First-principles data

[r²SCAN] InAg7 [Fm-3m], Mg_In, site fraction 1/4: lattice constant a = 8.274 Å, mean distance from the doped site to its 12 nearest neighbours = 2.900 Å, change in volume per atom = -0.525 %
[r²SCAN] ZnMg3Ba2 [R-3m]: lattice constant a = 6.409 Å, lattice constant c = 16.02 Å
[rVV10] Ge14SbSe20 [R-3]: lattice constant a = 10.13 Å, lattice constant c = 28.14 Å
[r²SCAN] Ga3PtRu2 [P4/mmm], Co_Ru, site fraction 1/8: lattice constant a = 3.036 Å, lattice constant c = 8.922 Å, mean distance from the doped site to its 8 nearest neighbours = 2.566 Å, change in volume per atom = -0.966 %
[r²SCAN] Mg5Rh6Te [Cmmm]: lattice constant a = 4.402 Å, lattice constant b = 13.18 Å, lattice constant c = 6.200 Å, density = 8.004 g/cm³, mean distance to the nearest neighbour = 2.656 Å, shortest distance between two atoms = 2.639 Å
[GGA-PBEsol] Eu2H3Cl [P-3m1], Br substituting for Cl, 1 in 4: lattice constant a = 3.948 Å, lattice constant c = 6.644 Å, mean distance from the doped site to its 14 nearest neighbours = 3.176 Å, change in volume per atom = 1.899 %
[r²SCAN] SrAsH [P21/m], Se substituting for As, 1 in 16: lattice constant a = 4.370 Å, lattice constant b = 4.765 Å, lattice constant c = 6.462 Å, mean distance from the doped site to its nearest neighbour = 1.515 Å, change in volume per atom = -0.688 %
[r²SCAN] InGeI3 [Cmcm]: lattice constant a = 4.391 Å, lattice constant b = 14.74 Å, lattice constant c = 11.40 Å
[HSE] spinel Mg2SiO4: lattice constant a = 8.060 Å; vs measured: a = 8.076 Å (γ (spinel), 300 K, X-ray diffraction)
[HSE] Ti3PbO7 [P21/m], Sn_Pb, site fraction 1/4: lattice constant a = 6.585 Å, lattice constant b = 3.787 Å, lattice constant c = 10.75 Å, mean distance from the doped site to its 5 nearest neighbours = 2.409 Å, change in volume per atom = -0.408 %
[r²SCAN] Sn6InCu3Au2 [Cm]: lattice constant a = 13.00 Å, lattice constant b = 4.320 Å, lattice constant c = 9.297 Å
[r²SCAN] NbZrN2 [P63mc], Hf_Zr, x_Hf = 25%: lattice constant a = 3.158 Å, lattice constant c = 10.67 Å, mean distance from the doped site to its 6 nearest neighbours = 2.240 Å, change in volume per atom = -0.427 %
[GGA-PBEsol] Mo2ZrSe4Te2, two-dimensional crystal: lattice constant a = 3.389 Å, lattice constant b = 17.96 Å, height between the outermost atoms = 3.708 Å
[r²SCAN] Pb4SnSe2Te3 [Fmm2], Bi substituting for Pb (site 3 of 4), 1 in 12 (remark: doubtful: the k-mesh, or the interpolation on it, may be too coarse): lattice constant a = 6.329 Å, lattice constant b = 6.397 Å, mean distance from the doped site to its 6 nearest neighbours = 3.106 Å
[r²SCAN] GaPdSc [P-6m2]: lattice constant a = 4.367 Å, lattice constant c = 3.154 Å
[r²SCAN] Sn2Pb2SSe3 [P4mm]: lattice constant a = 4.280 Å, lattice constant c = 12.22 Å
[r²SCAN] CuRh2Zr [Fm-3m]: lattice constant a = 6.217 Å
[r²SCAN] AuNbSe2 [P63/mmc]: lattice constant a = 3.486 Å, lattice constant c = 16.28 Å, density = 8.681 g/cm³, mean distance to the nearest neighbour = 2.478 Å, shortest distance between two atoms = 2.441 Å
[r²SCAN] IrCa4O6 [R-3c], Ba_Ca (6-fold site), site fraction 1/16: lattice constant a = 9.352 Å, lattice constant c = 11.43 Å, mean distance from the doped site to its 6 nearest neighbours = 2.532 Å, change in volume per atom = 2.292 %
[r²SCAN] orthorhombic PdTi martensite, Zr_Ti, site fraction 1/16: lattice constant a = 4.580 Å, lattice constant b = 2.787 Å, lattice constant c = 4.895 Å, mean distance from the doped site to its 12 nearest neighbours = 2.875 Å, change in volume per atom = 1.214 %
[r²SCAN] CrNb3 [Fm-3m]: lattice constant a = 6.381 Å, density = 8.454 g/cm³, mean distance to the nearest neighbour = 2.763 Å, mean distance from Nb to its 8 nearest neighbours = 2.763 Å
[r²SCAN] scotlandite (PbSO3): lattice constant a = 4.506 Å, lattice constant b = 5.341 Å, lattice constant c = 6.352 Å, density = 6.490 g/cm³, mean distance to the nearest neighbour = 1.742 Å, β of the conventional cell = 106.0 °; vs measured: a = 4.542, b = 5.333, c = 6.413 Å (single crystal, X-ray diffraction, on the paper's own axes), density 6.4 g/cm³ (scotlandite, monoclinic, calculated from X-ray cell)
[r²SCAN] ZnScMg2 [F-43m]: lattice constant a = 6.792 Å
[GGA-PBEsol] AgCl [R3m]: lattice constant a = 4.178 Å, lattice constant c = 40.48 Å